Calculated properties

| crystal | space group | functional | remark | result | measured |
|---|---|---|---|---|---|
| barium iron oxide BaFe4O7 | P312, no. 149 | r2SCAN+U | - | magnetic moment per atom 0.0 μ_B/atom | - |
| lanthanum niobium oxide LaNbO4 | I4_1/amd, no. 141 | HSE06 hybrid DFT | - | calculated bandgap 5.7 eV | LaNbO4 (monoclinic fergusonite, C2/c): band gap 4.35 eV (powder, UV-vis diffuse reflectance) |
| ordered K0.5Li0.5TlO2 | I-42m, no. 121 | r2SCAN meta-GGA | - | theoretical density 6.54 g/cm3 | - |
| cobalt aluminum oxide Co5Al3O12 | C2/m, no. 12 | r2SCAN+U | - | magnetic moment per atom 0.0 μ_B/atom | - |
| ThClF3 | C2/m, no. 12 | HSE06 hybrid DFT | - | volume per atom 20 Å³/atom | - |
| PbO | Cmce | r2SCAN+rVV10 | - | magnetic moment per atom 0.0 μ_B/atom | - |
| Sr2CoB2O6 | C2/m, no. 12 | r2SCAN+U | - | largest atomic magnetic moment 2.63 μB; μ_0M_s 0.00 T; energetic preference for ferromagnetism over the lowest-lying alternative ordering -6 meV per magnetic atom | - |
| manganese niobium bromide MnNbBr6 | C2, no. 5 | r2SCAN+U+rVV10 | the magnetic order is undecided | largest atomic magnetic moment 4.51 μB; μ_0M_s 0.00 T; energetic preference for ferromagnetism over the lowest-lying alternative ordering 0.0 meV per magnetic atom | - |
| BaSb2O4 | P-1, no. 2 | r2SCAN+rVV10 | - | theoretical density 6.01 g/cm3; cohesive energy 4.72 eV atom⁻¹ | - |
| lutetium bismuth hafnium sulfide Lu2Bi2Hf3S12 | C2/m, no. 12 | r2SCAN+rVV10 | - | magnetic moment per atom 0.0 μ_B/atom | - |
| KH4Cl5 | I4_1md, no. 109 | r2SCAN+rVV10 | - | energy relative to competing phases 36 meV atom⁻¹ | - |
| MgZrF6 | Fm-3m | HSE06 hybrid DFT | - | calculated bandgap 9.2 eV | - |
| BaHI | P4/nmm, no. 129 | r2SCAN+rVV10 | - | theoretical density 5.16 g/cm3; energy relative to competing phases -51 meV atom⁻¹; cohesive energy 3.47 eV atom⁻¹ | density 4.8 g/cm³ (PbClF type, 298 K) |
| Sc2RhPd intermetallic | Fm-3m, no. 225 | DFT (PBE) | - | volume per atom 18 Å³/atom | - |
| actinium neptunium oxide AcNpO4 | P2_1/c, no. 14 | r2SCAN meta-GGA | - | calculated smallest direct gap 1.17 eV | - |
| sodium lanthanum sulfide NaLaS2 | P-3m1, no. 164 | G0W0 from r2SCAN | - | lowest direct QP gap from one-shot GW starting from r2SCAN 4.36 eV; Eg,dir − Eg (G0W0 on r2SCAN) 0.33 eV | - |